First-principles data

Fe$_4$O$_4$(P$_2$O$_7$) in No. 5 by PBE => magnetization M 0.00 μB/atom
GdRhPtSi in No. 63 by r2SCAN (remark: the magnetic order is undecided) => maximum atomic magnetic moment μ$_{max}$ 7.05 Bohr magnetons, magnetisation μ$_{0M}$ 1.14 T, absolute DOS spin polarization at E$_F$ 17 %, FM stabilisation energy against the most favourable competing order 0.0 meV per magnetic atom
TiW4C5 in R-3m by r2SCAN => D$_{calc}$ 13.68 g cm⁻³, energy above the convex hull of competing phases 27 meV/atom, E$_{coh}$ 7.78 eV/atom, N(E$_F$) 0.19 per eV per atom
Ca$_2$GeICl$_4$ in No. 164 by r2SCAN+rVV10 => calculated band gap 0.00 eV
LaPtAl$_2$ in No. 63 by PBE => volume 21.5 A^3/atom
Li$_2$BeF$_4$ in No. 227 by r2SCAN0 => magnetization M 0.00 μB/atom
Ba$_2$Pd$_3$Zn$_{14}$ in No. 166 by r2SCAN => D$_{calc}$ 7.53 g cm⁻³, energy above the convex hull of competing phases 54 meV/atom, E$_{coh}$ 2.25 eV/atom, N(E$_F$) 0.34 per eV per atom
Fe$_2$GeS$_4$ in No. 121, transition: Néel by r2SCAN fit to orders, mean field => T_N^MF (total-energy mapping) 979 K
Cr$_5$Se$_5$S$_2$Cl in No. 8 by r2SCAN => D$_{calc}$ 4.81 g cm⁻³, E$_{coh}$ 3.81 eV/atom, N(E$_F$) 0.029 per eV per atom
Cs$_2$Hg$_3$Se$_4$ in No. 72 by r2SCAN+rVV10 => D$_{calc}$ 6.81 g cm⁻³, E$_{coh}$ 2.38 eV/atom [lab value: density 6.83 g/cm³ (orthorhombic, X-ray density)]
Tl3CrCl5 in I4/mcm by r2SCAN+U+rVV10 => volume 27.6 A^3/atom
Rb$_3$K$_3$Ag$_2$O$_2$ in No. 166 by r2SCAN+rVV10 => ΔE$_f$ -0.60 eV/atom
Rb$_3$CuC$_4$ in No. 12 by HSE06 => volume 29.4 A^3/atom
Ca$_2$P$_2$Se$_6$ in No. 14 by r2SCAN => volume 25.3 A^3/atom [lab value: volume 24.90 Å³/atom (diffraction)]
OsSbTe in No. 14 by HSE06 => calculated band gap 1.42 eV
C<sub>4</sub>MnSc<sub>3</sub> in No. 71, non-spin-polarized by r2SCAN => incompressibility 189 GPa
Sr$_3$Nb$_2$O$_8$ in No. 166 by HSE06 => calculated band gap 5.83 eV
Pa6Ni16Si7 in Fm-3m by r2SCAN => ΔE$_f$ -0.60 eV/atom
YCoSn in No. 62 by r2SCAN => volume 21.1 A^3/atom
BaNiO2 in Pmmm by r2SCAN+U => calculated minimum direct band gap 0.91 eV
TlTcO$_4$ in No. 88 by r2SCAN => D$_{calc}$ 5.66 g cm⁻³, energy above the convex hull of competing phases -123 meV/atom, E$_{coh}$ 4.75 eV/atom
CaCdO$_2$ in No. 47 by HSE06 => volume 13.4 A^3/atom
TiMn$_2$Pt in No. 216 by PBE => D$_{calc}$ 10.53 g cm⁻³, energy above the convex hull of competing phases 180 meV/atom, E$_{coh}$ 4.95 eV/atom, N(E$_F$) 1.04 per eV per atom
scheelite CaWO$_4$ by HSE06 => calculated minimum direct band gap 5.71 eV
Cs$_2$CoSiO$_5$ in No. 160 by r2SCAN+U => volume 22.1 A^3/atom
LiMg$_2$AlTe$_4$ in No. 82 by HSEsol => ΔE$_f$ -0.92 eV/atom
Zr$_2$SnSe$_6$ in No. 162 by optB88-vdW => ΔE$_f$ -0.99 eV/atom
Ag2HgSiS4 in I-42m by r2SCAN => D$_{calc}$ 5.30 g cm⁻³, E$_{coh}$ 3.25 eV/atom
TiV2S4 in C2/m by r2SCAN => calculated band gap 0.00 eV
KPdVF$_7$ in No. 15 by r2SCAN+U => calculated band gap 1.45 eV
Na$_3$Mn$_2$FeSb$_3$ in No. 67 by r2SCAN => D$_{calc}$ 4.58 g cm⁻³, E$_{coh}$ 2.84 eV/atom
Cu3Tc4O12 in Im-3 by r2SCAN => elastic shear modulus 105 GPa, E-modulus 274 GPa